Calculated properties

Q: What does HSE give for tetragonal Cu2HgSnTe4 [#121]?
A: The computed bandgap energy is 0.4 eV.

Task: estimate the DD-r²SCANH with spin-orbit coupling result for hexagonal lanthanum chloride.
Answer: computed bandgap energy 7.0 eV
In the lab, it shows a band gap of 7.0 eV.

Task: estimate the r²SCAN result for tetragonal Fe2Mn2N [#123].
Answer: computed bandgap energy 0.0 eV

Task: estimate the r²SCAN result for rhombohedral AlFe4LiO8 [#160].
Answer: computed bandgap energy 0.6 eV

Q: What does r²SCAN+rVV10 give for orthorhombic NaO5V2 [#59]?
A: The computed bandgap energy is 0.9 eV.
Experiment gives NaO5V2 (Pmmn) an optical gap of 0.9 eV (single crystal, 300 K, ellipsometry).

Task: estimate the HSE result for orthorhombic strontium lutetium oxide (SrLu2O4) [#63].
Answer: computed bandgap energy 4.7 eV

Task: estimate the r²SCANh result for BaMg3S4 [I-42m].
Answer: computed bandgap energy 3.5 eV

Q: What does HSE give for triclinic F7PPb [#2]?
A: The computed bandgap energy is 7.2 eV.

Task: estimate the r²SCAN result for hexagonal Cs2F6Pb [#186].
Answer: computed bandgap energy 4.6 eV

Q: What does HSE06 with spin-orbit coupling give for rhombohedral GaSbTeZn [#160]?
A: The computed bandgap energy is 1.1 eV.

Task: estimate the HSE result for monoclinic NiO2Rb [#12].
Answer: computed bandgap energy 3.0 eV

Task: estimate the r²SCANh result for triclinic N2NbO2Ta [#2].
Answer: computed bandgap energy 2.8 eV